DFT results

| crystal | space group | case | method | volume [Å³/atom] | lab value |
|---|---|---|---|---|---|
| B19 TiPt | Pmma | +3% uniaxial strain along [010] | MEAM (force field) | 16.0 | unstrained TiPt (Pm-3m): volume 16.26 Å³/atom (diffraction) |
| HgN2 | C2/m, No. 12 | - | DFT (r2SCAN) | 26.2 | - |
| mercury chromite (HgCr2O4) | I4_1/amd, No. 141 | ε_biax = -1% in the (100) plane | hybrid DFT (HSE06) | 11.5 | unstrained HgCr2O4 (Fd-3m): volume 11.53 Å³/atom (293 K, diffraction) |
| Al2InB5N8 | P3m1, No. 156 | - | vdW-DF2 | 12.2 | - |
| Sb2InSn | P4/mmm | - | hybrid DFT (HSE06) | 28.3 | - |
| AlNa2BO4 | I-4, No. 82 | - | SevenNet-l3i5 (machine-learned potential) | 10.6 | - |
| In3Au3S3Te2Se | Cm, No. 8 | - | DFT (PBEsol) | 27.6 | - |
| ZrTaSe2 | P6_3/mmc, No. 194 | - | DFT (r2SCAN) | 21.8 | - |
| Nb5Ge3 | I4/mcm | -0.5% biaxial strain in the (100) plane | DFT (PBEsol) | 16.3 | - |
| zirconium monosulfide (ZrS) | P4/nmm, No. 129 | -2% [100] uniaxial strain | DFT (PBEsol) | 17.2 | unstrained ZrS (P4/nmm): volume 19.88 Å³/atom (diffraction) |
| InCoSrF7 | C2/c, No. 15 | - | PBE+U | 13.8 | - |
| RhZr | Pm-3m, No. 221 | - | PET-OMat-S (machine-learned potential) | 17.9 | volume 17.89 Å³/atom (diffraction) |